Compound; Symmetry; Case; Method; Remark; Result; expt.
HfSSe; P3m1; ultrathin sheet, number of layers: 2; DFT (PBE); -; CBM depth below vacuum 5.13 eV; -
GeSi2N4; Cc; neutral N interstitial, 28-atom cell; PBEsol0; -; "theoretical occupied-unoccupied gap 2.888 eV; total spin magnetic moment of the cell 1 Bohr magnetons; largest on-site spin moment 0.329 Bohr magnetons"; -
MgZn2CdO4; Pm; -; hybrid DFT (HSE06); doubtful: it includes the strain energy of another functional's geometry; energy of mixing ΔE_mix (reference states: MgZn3O4 and MgCd3O4, both in space group Amm2) 27.27 meV per atom; -
Hf3Zr; Pmm2; -; DFT (PBEsol); -; enthalpy of formation 0.00 eV/atom; -
InGaAsSb(11-20) surface; R3m; 6.6 Å thick film; PET-MAD-S 1.6 (machine-learned potential); -; γ_surf 0.59 J/m2; -
ferroelectric LiTaO3; R3c; (11-20) surface, 5.1 Å film; DFT (PBEsol); -; theoretical band gap 3.87 eV; bulk LiTaO3 (R3c): band gap = 4.8 eV (powder, UV-vis diffuse reflectance)
orthorhombic nickel monosilicide(100) surface; Pnma; 10.4 Å thick film; DFT (PBE); -; γ_surf 2.08 J/m2; -
Sn2Ge3Si3; P3m1; -; SevenNet-0 (machine-learned potential); -; bulk modulus 51 GPa; -